ZrSiO4 [F-43m] by DFT (PBE) => CBM effective mass 0.66 mₑ
lead mercury chloride Pb2HgCl6 [I4/mmm, tetragonal] by DFT (PBEsol) => ΔH_f -0.84 eV/atom
tellurium-I by PET-OMat-S (machine-learned potential) (remark: without LO-TO splitting) => ω_max(Γ) 134 1/cm [experiment: highest zone-centre phonon = 141.1 cm⁻¹ (hexagonal (trigonal) tellurium, Raman)]
MgCd2SeTe2 [Cm, monoclinic], under uniaxial strain of +3% in the [010] direction, other dimensions fixed by DFT (PBEsol) => elastic strain energy 5.209 meV/atom, axial stress under uniaxial loading (tensile positive) 1.861 GPa
IrWO5 [Amm2] by DFT (PBEsol) => bulk modulus 225 GPa
copper iron selenide CuFe5Se6 [P-3m1, trigonal] by DFT (PBEsol) => volume per atom 14.7 Å³/atom
Au2O3 [Fdd2] by SevenNet-0 (machine-learned potential) => volume per atom 14.2 Å³/atom [experiment: volume = 12.95 Å³/atom (diffraction)]
ReO3-type tungsten(VI) oxide by DFT (PBE) => relative energy E_rel (reference: P-421m structure) 27.71 meV/atom